Calculated properties

rVV10 run on orthorhombic Br1 Ir1 Se1 [Pmmn], under 2 GPa finished: volume = 23 Å³ per atom
PBEsol run on monoclinic C4H14Cl2CoN2O6 [P21/c] finished: volume = 10 Å³ per atom [expt.: volume 9.65 Å³/atom (293 K, diffraction)]
HSE06+D3 run on trigonal Ag1 Ga1 P2 Se6 [P-31c], biaxially strained by -0.5% in the (0001) plane finished: volume = 24 Å³ per atom [expt.: unstrained Ag1 Ga1 P2 Se6 (P-31c): volume 23.44 Å³/atom (diffraction)]
PBEsol run on orthorhombic Co2 La2 Li1 Mg1 Si4 [C222] finished: volume = 17 Å³ per atom
PET-MAD-S 1.6 (machine-learned potential) run on monoclinic In4 N3 P1 [Cm], biaxially strained by +2.4% in the (001) plane finished: volume = 18 Å³ per atom
r2SCAN run on CuPtAgAl [F-43m] finished: volume = 15 Å³ per atom
HSE06 run on monoclinic Ca2 Sb2 Zn1 [C2/m], biaxially strained by +2% in the (010) plane finished: volume = 28 Å³ per atom
r2SCAN run on WRu2Ni3Al4 [P4mm], +3% uniaxial strain along [110] finished: volume = 13 Å³ per atom
PET-OMAD-S (machine-learned potential) run on tetragonal Ga4 Ir1 Rh1 [P4/mmm] finished: volume = 17 Å³ per atom
EAM (force field) run on tetragonal Co2 Ni1 W1 [I-4m2] finished: volume = 12 Å³ per atom
r2SCAN run on orthorhombic Co1 Rh2 Ta1 [Ama2] (remark: doubtful: the cells may be in different spin or electronic states, so their differences needn't come from the stated change) finished: volume = 14 Å³ per atom
MACE-MPA-0 (machine-learned potential) run on monoclinic Ag2 Cr2 S6 Sn1 [C2/c] finished: volume = 23 Å³ per atom
PBEsol run on tetragonal Mn1 Pb3 Ru4 [I4/mmm] finished: volume = 17 Å³ per atom
r2SCAN run on tetragonal Cu1 Ni4 Ru5 [P4/mmm] finished: volume = 12 Å³ per atom
PET-OMAD-S (machine-learned potential) run on orthorhombic Ca2 Ir2 Pb1 [Immm] finished: volume = 22 Å³ per atom
SevenNet-0 (machine-learned potential) run on pilsenite (Bi4Te3) finished: volume = 36 Å³ per atom [expt.: volume 34.22 Å³/atom (diffraction)]
r²SCAN+rVV10 run on orthorhombic ordered Zr0.5Ti0.5Te2 [Cmc21], under 1.5 GPa finished: volume = 28 Å³ per atom
r²SCAN+SOC run on rhombohedral Ag2 Al3 Zn3 [R32] finished: volume = 16 Å³ per atom
PBEsol run on rhombohedral potassium hexachlorocadmate [R-3c], biaxially strained by -1.5% in the (0001) plane finished: volume = 27 Å³ per atom [expt.: unstrained K4CdCl6 (R-3c): volume 27.64 Å³/atom (diffraction)]
PBEsol run on triclinic In2 S2 Se1 Te1 Zn1 [P1] finished: volume = 26 Å³ per atom
r2SCAN run on tetragonal Bi1 O4 Sn1 [I-4m2] finished: volume = 15 Å³ per atom
SevenNet-0+D3(BJ) (machine-learned potential) run on monoclinic In1 S2 Sb3 Te4 [Pm], biaxially strained by -2% in the (001) plane finished: volume = 28 Å³ per atom
mBEEF run on orthorhombic As1 P3 Pd2 Sr1 [Imm2], biaxially strained by +1.6% in the (010) plane finished: volume = 20 Å³ per atom
r²SCAN+rVV10 run on orthorhombic molybdenum diphosphide [Cmc21], under 9 GPa finished: volume = 14 Å³ per atom
PET-OMat-S (machine-learned potential) run on tetragonal Cu1 In1 Pd2 [P4/mmm], biaxially strained by -2% in the (110) plane finished: volume = 15 Å³ per atom
MS0 run on YPd2Sb [P63/mmc] finished: volume = 20 Å³ per atom
r2SCAN run on In2GaBP4 [I-42m] finished: volume = 20 Å³ per atom
MACE-MPA-0 (machine-learned potential) run on rhombohedral P3 Rb1 Zn4 [R-3m] finished: volume = 21 Å³ per atom [expt.: P3 Rb1 Zn4 (P4/mmm): volume 20.74 Å³/atom (200 K, diffraction)]
LDA run on trigonal Ca1 Cl6 Cs1 Sb1 [P312], biaxially strained by +0.5% in the (0001) plane (remark: doubtful: it relaxed to a cell whose proportions differ from the given one's by over 8%) finished: volume = 31 Å³ per atom
PET-MAD-S 1.6 (machine-learned potential) run on orthorhombic N2 Sc4 Te3 [Pnma], +1.5% [100] uniaxial strain finished: volume = 23 Å³ per atom
PBEsol+D3 run on monoclinic Cd3 Mg3 S4 Se2 [C2/m] finished: volume = 19 Å³ per atom
MACE-MPA-0+D3(BJ) (machine-learned potential) run on Li2Sc2SiS6 [Cc] (remark: doubtful: it relaxed to a cell whose proportions differ from the given one's by over 8%) finished: volume = 20 Å³ per atom